Within EAM (force field), trigonal Ti2TaW3 (P3m1, #156) is found to have an atomic volume of 16.9 Å³/atom.
triclinic TaNbAsP3 (P1, #1) was studied in SevenNet-0 (machine-learned potential), where its atomic volume equals 16.7 Å³/atom.
rhombohedral SbAsN6 (R3, #146) (+1% uniaxial strain along [11-20]) was studied in PET-OMAD-S (machine-learned potential), where its atomic volume equals 11.8 Å³/atom.
Within HSE06, rhombohedral CdMn2TiO6 (R3, #146) is found to have an atomic volume of 10.9 Å³/atom.
cubic YSc3P4 (Pm-3m, #221) was studied in r²SCAN, where its atomic volume equals 20.0 Å³/atom.
trigonal HfZr2C3 (P3m1, #156) (-1.6% biaxial strain in the (0001) plane) was studied in r²SCAN, where its atomic volume equals 16.0 Å³/atom.
AlTe (Fm-3m) (-1.5% uniaxial strain along [001]) was studied in PBEsol, where its atomic volume equals 24.1 Å³/atom.
Within r²SCAN, trigonal LaY2Cd3 (P-3m1, #164) is found to have an atomic volume of 27.6 Å³/atom.
Hf2PdSi2 (Immm) (at 3 GPa) was studied in HSE06, where its atomic volume equals 16.3 Å³/atom.
trigonal Ti2ZrS3Se3 (P3m1, #156) (at 2 GPa) was studied in HSE06+D3(BJ), where its atomic volume equals 19.4 Å³/atom.
monoclinic Y2ZnSnN4 (Pm, #6) was studied in PBEsol, where its atomic volume equals 15.5 Å³/atom.
Within PET-MAD-S 1.6 (machine-learned potential), monoclinic K2NaH2F (Cm, #8) is found to have an atomic volume of 18.4 Å³/atom.
HfSe (I41md) was studied in PBEsol, where its atomic volume equals 18.9 Å³/atom.
orthorhombic Hf3Ti2In (Cmmm, #65) was studied in MACE-MPA-0 (machine-learned potential), where its atomic volume equals 20.4 Å³/atom.
HfZrZnIn (I4/mmm) was studied in HISS, where its atomic volume equals 19.9 Å³/atom.
Within r²SCAN, tetragonal Lu6Pb3O2 (I4/mmm, #139) is found to have an atomic volume of 23.0 Å³/atom.
Within PBEsol, orthorhombic NbWPd2 (Pmmm, #47) is found to have an atomic volume of 15.3 Å³/atom.
Within MS-B86bl, tetragonal Mg2Pd3Zn (P4/mmm, #123) is found to have an atomic volume of 15.2 Å³/atom.
Within PBEsol, tetragonal HfNiSi (I4/mmm, #139) is found to have an atomic volume of 14.4 Å³/atom.
monoclinic GaCl (C2/m, #12) was studied in HSE06+D3(BJ), where its atomic volume equals 26.6 Å³/atom.
hexagonal V3Cu4 (P6/mmm, #191) was studied in LDA, where its atomic volume equals 12.0 Å³/atom.
monoclinic TaWCu2 (Pm, #6) was studied in HSE03, where its atomic volume equals 14.4 Å³/atom.
tetragonal CsPbBr3 (I4/mcm, #140) was studied in r²SCAN, where its atomic volume equals 40.7 Å³/atom. In the lab, CsPbBr3 (Pnma) shows a volume of 39.66 Å³/atom (293 K, diffraction).
Ag6TaNbS8 (P-4m2) was studied in AM05, where its atomic volume equals 26.6 Å³/atom.